Ge5RuO12 (Cmmm)
functional: r²SCAN
E_f: -1.70 eV atom⁻¹

monoclinic Sr₃GdAl₈O₁₆ (P2₁, No. 4)
functional: r²SCAN
calculated VBM–CBM gap: 0.50 eV

orthorhombic WIr₂Be₉ (Pmmn, No. 59)
functional: r²SCAN
shear modulus of elasticity: 133.8 GPa
Young's modulus E: 324 GPa

Cs2KAs (P63/mmc)
functional: r2SCAN+rVV10
calculated minimum direct band gap: 0.58 eV

triclinic BiMoO₃ (P1̄, No. 2)
functional: r2SCAN+rVV10
magnetization M: 0.00 μB/atom

half-Heusler TiPdSb
functional: r²SCAN
remark: the magnetic order is undecided
magnetization M: 0.00 μB/atom

orthorhombic AuSbF₂ (Cmcm, No. 63)
functional: r2SCAN+rVV10
density ρ: 7.52 g/cm^3
energy relative to competing phases: 242 meV atom⁻¹
atomization energy per atom: 3.53 eV atom⁻¹

Mg2AsBr (I-42d), (110) surface
functional: r²SCAN
E_surf: 0.48 J m⁻²

tetragonal GaSn₂Sb (I4̄2d, No. 122)
functional: r2SCAN+rVV10
magnetization M: 0.00 μB/atom

tetragonal NbVO₅ (P4/n, No. 85)
functional: r²SCAN
calculated minimum direct band gap: 2.30 eV

tetragonal Sr₄SnRuO₈ (P4/mmm, No. 123)
functional: r²SCAN
remark: the magnetic order is undecided
magnetization M: 0.15 μB/atom

tetragonal BaMoO₃ (P4/mmm, No. 123)
functional: r2SCAN+U
volume per atom: 13.6 Å^3/atom

tetragonal Fe₂CuGe (P4/mmm, No. 123)
functional: r²SCAN
energy relative to competing phases: 19 meV atom⁻¹
electronic density of states at the Fermi level N(EF): 0.37 per eV per atom

tetragonal AlBN₂ (I4̄2d, No. 122)
functional: HSE06
calculated VBM–CBM gap: 4.17 eV

Mg2WSe5 (P-6m2)
functional: r2SCAN+rVV10
magnetization M: 0.00 μB/atom

monoclinic LaRhB (P2₁/c, No. 14)
functional: r²SCAN
E_f: -0.68 eV atom⁻¹

CuSi2 (Fm-3m)
functional: r²SCAN
volume per atom: 14.7 Å^3/atom

Zr2GeO2 (P-3m1)
functional: r²SCAN
magnetization M: 0.00 μB/atom

rhombohedral AlVO₃ (R3̄, No. 148)
functional: derived from the RPA on formation and cohesion (on r2SCAN's orbitals)
RPA formation energy per O atom: -4.83 eV

monoclinic NbFe₆Al₅ (P2/m, No. 10)
functional: r²SCAN
magnetization M: 0.00 μB/atom

tetragonal Li₅Fe₄Co₂As₆ (P4mm, No. 99)
functional: r²SCAN
E_f: -0.42 eV atom⁻¹

monoclinic Cs₄Cd₅PdS₈ (C2, No. 5)
functional: HSE06
calculated minimum direct band gap: 2.55 eV
calculated band gap including spin-orbit coupling: 2.42 eV

rhombohedral Ba₂NiSbO₆ (R3̄m, No. 166)
functional: r2SCAN, by a search for non-collinear orders
total magnetic moment allowing for noncollinear order: 0.00 μB per formula unit

rhombohedral BaSrYTaO₆ (R3, No. 146)
functional: r²SCAN
electronic part of the relative permittivity at the r²SCAN level: 4.16

tetragonal Ag₂BeSiO₄ (I4̄, No. 82)
functional: r²SCAN
shear modulus of elasticity: 45 GPa
Young's modulus E: 123 GPa

orthorhombic LiFeP₂O₇ (lithium iron(III) pyrophosphate) (Aem2, No. 39)
functional: r2SCAN+U
maximum atomic magnetic moment μ_max: 3.64 μ_B
magnetization: 0.00 T
ferromagnetic stabilization energy relative to the lowest competing magnetic order: -215 meV per magnetic atom
lab value: LiFeP2O7 (P21): ordered moment 4.6 μB (for Fe, at 1.5 K)

monoclinic Ag₃F₈ (P2₁/c, No. 14)
functional: r2SCAN+rVV10
remark: the magnetic order is undecided
maximum atomic magnetic moment μ_max: 0.55 μ_B
magnetization: 0.08 T
ferromagnetic stabilization energy relative to the lowest competing magnetic order: 0.0 meV per magnetic atom

tetragonal ScNi₄S₂(201) slab (P4₂/mnm, No. 136), no spin
functional: r²SCAN
E_surf: 1.18 J m⁻²

orthorhombic Nb₂V₁₀Au₃Hg(411) slab (Pmmm, No. 47)
functional: GGA-PBEsol
E_surf: 2.37 J m⁻²

orthorhombic NiIr₂O₅ (Cmcm, No. 63)
functional: r2SCAN+U
maximum atomic magnetic moment μ_max: 1.66 μ_B
magnetization: 0.00 T
absolute value of the spin polarization at EF: 0.00 %
ferromagnetic stabilization energy relative to the lowest competing magnetic order: -134 meV per magnetic atom

rhombohedral Nb₂Cr₃C₄ (R3̄m, No. 166)
functional: r²SCAN
remark: the magnetic order is undecided
magnetization M: 0.24 μB/atom

Ca2GaSnN3 (Pnma)
functional: HSE06
volume per atom: 14.8 Å^3/atom